Comparing methods with experiment: volume

### C7H11N3O (P21/m)
| source | value | notes |
|---|---|---|
| r2SCAN+rVV10 | 8.6 Å³/atom | calculated |
| lab | 9.08 Å³/atom | 123 K, diffraction |

### Mn(BF4)2 (Pnma)
| source | value | notes |
|---|---|---|
| r2SCAN+U | 11.47 Å³/atom | calculated |
| lab | 11.58 Å³/atom | diffraction |

### KAg2AsO4 (I-42m)
| source | value | notes |
|---|---|---|
| DFT (PBEsol) | 15.02 Å³/atom | calculated |
| DFT (r2SCAN) | 15.29 Å³/atom | calculated |
| DFT (PBE) | 16.17 Å³/atom | calculated |
| DFT-LDA | 14.3 Å³/atom | calculated |
| HSEsol | 14.98 Å³/atom | calculated |
| lab | 15.42 Å³/atom | 293 K, diffraction |

### fluorite-type PtSn2 (Fm-3m)
| source | value | notes |
|---|---|---|
| optB86b-vdW | 22.96 Å³/atom | calculated |
| DFT (PBE) | 23.43 Å³/atom | calculated |
| DFT (r2SCAN) | 22.72 Å³/atom | calculated |
| hybrid DFT (HSE06) | 22.55 Å³/atom | calculated |
| DFT-LDA | 21.93 Å³/atom | calculated |
| lab | 22.25 Å³/atom | diffraction |
| lab | 22.19 Å³/atom | diffraction |

### Na3B20 (Cmmm)
| source | value | notes |
|---|---|---|
| DFT (r2SCAN) | 9.48 Å³/atom | calculated |
| lab | 9.62 Å³/atom | diffraction |

### ZrTe6Cl6 (Pbcm)
| source | value | notes |
|---|---|---|
| r2SCAN+rVV10 | 30.37 Å³/atom | calculated |
| lab | 30.28 Å³/atom | diffraction |

### allochalcoselite (PbCu6O2(SeO3)2Cl5)
| source | value | notes |
|---|---|---|
| r2SCAN+U+rVV10 | 16.9 Å³/atom | calculated |
| r2SCAN+rVV10 | 16.85 Å³/atom | calculated |
| r2SCAN+U | 17.49 Å³/atom | calculated |
| lab | 17.23 Å³/atom | diffraction |
| lab | 17.23 Å³/atom | 293 K, diffraction |

### tychite (Na6Mg2(CO3)4(SO4))
| source | value | notes |
|---|---|---|
| DFT (r2SCAN) | 11.44 Å³/atom | calculated |
| lab | 11.59 Å³/atom | 298 K, diffraction |

### ascharite (Mg2[B2O4(OH)](OH))
| source | value | notes |
|---|---|---|
| DFT (r2SCAN) | 8.45 Å³/atom | calculated |
| lab | 8.51 Å³/atom | diffraction |
| lab | 8.50 Å³/atom | diffraction |

### C10H6N8 (P21/c)
| source | value | notes |
|---|---|---|
| r2SCAN+rVV10 | 9.78 Å³/atom | calculated |
| lab | 10.29 Å³/atom | 150 K, diffraction |
| lab | 10.63 Å³/atom | 173 K, diffraction |

### C6H6CdINO3 (P-1)
| source | value | notes |
|---|---|---|
| r2SCAN+rVV10 | 12.61 Å³/atom | calculated |
| lab | 13.09 Å³/atom | 296 K, diffraction |

### C16H6S6 (C2/c)
| source | value | notes |
|---|---|---|
| PET-MAD-S 1.6+D3(BJ) (machine-learned potential) | 12.63 Å³/atom | calculated |
| r2SCAN+D4 | 12.64 Å³/atom | calculated |
| HSE06+D3(BJ) | 12.54 Å³/atom | calculated |
| r2SCAN+rVV10 | 12.43 Å³/atom | calculated |
| r2SCAN+D3(BJ) | 12.55 Å³/atom | calculated |
| lab | 12.73 Å³/atom | 160 K, diffraction |